Within HSE, LuYO3 (P3m1) (on the lattice of LaYO3) is found to have a calculated energy band gap of 4.87 eV.
trigonal Cd2ZnSeTe2 (P3m1) (biaxial ε∥ = +0.8%, (10-10) plane) was studied in GGA-PBE (remark: doubtful: it includes the strain energy of another functional's geometry), where its energy relative to the unstrained structure equals -2.437 meV/atom.
orthorhombic LaTe2 (lanthanum ditelluride) (Pmmn) was studied in r²SCAN+D3(BJ), where its crystal density equals 6.874 g/cm³, its mean distance to the closest neighbouring atom equals 3.283 angstrom, its a equals 4.535 angstrom, its cell length b equals 4.557 angstrom, its unit-cell edge length c equals 9.214 angstrom and its d_min(La–any atom) equals 3.317 angstrom. Experimentally, LaTe2 (Fe2As structure, P4/nmm) has a density of 6.82 g/cm³.
Ni3Cr (I4/mmm) was studied in revPBE (remark: not the ground state), where its magnetic moment equals 0.34 μ_B/atom.
β-trisilicon tetranitride (+4.5% strain along [11-20], no Poisson relaxation) was studied in MACE-MPA-0+D3(BJ) (machine-learned potential), where its energy relative to the unstrained structure equals 26.92 meV/atom and its longitudinal stress in uniaxial tension (+) or compression (−) equals 18.01 GPa.
hexagonal Mn2IrCoGe2 (P-6m2) was studied in GGA-PBE, where its mean density of states in a window of roughly ±0.2 eV centred on EF equals 0.702 states/eV per atom, its spin polarisation near the Fermi level equals -3.00 % and its largest atomic spin magnetic moment equals 2.636 Bohr magnetons.
Within r²SCAN, MgZn2Te3 (Imm2) (+3% biaxial strain in the (001) plane) is found to have an average electron effective mass of 0.14 m0.
Within GGA-PBE, hexagonal ZrC (zirconium(IV) carbide) (P63/mmc) (at 15 GPa) is found to have a cell volume per atom of 12.2 Å³/atom. In the lab, ZrC (Fm-3m) at ambient pressure shows a volume of 12.98 Å³/atom (298 K, diffraction).